First-principles data

According to SCAN, MgNi [P4/mmm] has a volume of 13.4 Å^3/atom. According to r2SCAN, monoclinic Pd₆AgAu₃Sn₂ [Cm] has a volume of 16.6 Å^3/atom. According to PET-MAD-S 1.6 (machine-learned potential), tetragonal Sr₂Ir₂GaSi [P4mm] has a volume of 23.4 Å^3/atom. At the PBEsol level, tetragonal Ag₂CdVTe₄ [I4̄2m] shows a volume of 30.5 Å^3/atom. According to HSE06, rhombohedral ZrSi₃CGe₃ [R3m] has a volume of 19.9 Å^3/atom. According to HSE06, trigonal CdZn₃S₃Te [P3m1] (-0.75% uniaxial strain parallel to [11̄00]) has a volume of 23.4 Å^3/atom. At the HSE06 level, rhombohedral Mo₂Ru₄AgAl [R3̄m] shows a volume of 14.2 Å^3/atom. At the r2SCAN level, LiVOsGe [F-43m] shows a volume of 13.1 Å^3/atom. At the PBEsol level, hexagonal LuPt₂Al₃ [P6/mmm] shows a volume of 16.9 Å^3/atom. According to optB88-vdW, tetragonal Co₂MnAl [P4/mmm] has a volume of 11.5 Å^3/atom. According to PBEsol, tetragonal LuMgNO [P4/mmm] has a volume of 11.8 Å^3/atom. At the BEEF-vdW level, tetragonal BaZnGa₂Si [I4̄m2] shows a volume of 22.4 Å^3/atom. According to r2SCAN, hexagonal Sc₂NbB₆ [P6/mmm] has a volume of 9.6 Å^3/atom. Measurements on unstrained ZnS (4-layer polytype, P63mc) find a volume of 19.81 Å³/atom (diffraction). At the Stillinger-Weber (force field) level, 4H-ZnS [P6₃mc] ((0001) plane strained biaxially by +2.4%) shows a volume of 20.2 Å^3/atom. At the PBEsol level, tetragonal CaZn₃Al [I4mm] shows a volume of 18.7 Å^3/atom. At the HSE06 level, monoclinic Cu₂Au₂Ag [C2/c] ((001) plane strained biaxially by +1.5%) shows a volume of 15.7 Å^3/atom.